Simulation summary

thallium gold sulfide TlAuS [Pnma] / r2SCAN+rVV10 / net spin moment: 0.00 μ_B/atom
ScFe2 [I4/mmm] / r2SCAN meta-GGA / net spin moment: 1.73 μ_B/atom; vs measured: ScFe2 (P63/mmc): saturation moment per atom = 0.7733 μB (powder, 4 K, magnetometry)
ClKTe2 [Cmcm] / optB86b-vdW / net spin moment: 0.00 μ_B/atom
PrOI [P4/nmm] / optB86b-vdW (remark: 4f moments left out) / net spin moment: 0.00 μ_B/atom
rubidium cobalt telluride Rb2CoTe2 [Ibam] / r2SCAN+rVV10 / net spin moment: 0.00 μ_B/atom
Cu3PS4 [I-42m] / r2SCAN meta-GGA / net spin moment: 0.00 μ_B/atom
iron nickel phosphide FeNiP [I-4m2] / r2SCAN meta-GGA / net spin moment: 0.00 μ_B/atom
BaGa2Se4 [Cccm] / HSEsol / net spin moment: 0.00 μ_B/atom
Sr7LaAs6 [R3] / DFT (PBE) / net spin moment: 0.00 μ_B/atom
K6Te5 [C2/m] / DFT (PBE) / net spin moment: 0.00 μ_B/atom
intermetallic LuNiGa [Pnma] / r2SCAN meta-GGA / net spin moment: 0.00 μ_B/atom
La2CH2 [Pnma] / r2SCAN+rVV10 / net spin moment: 0.00 μ_B/atom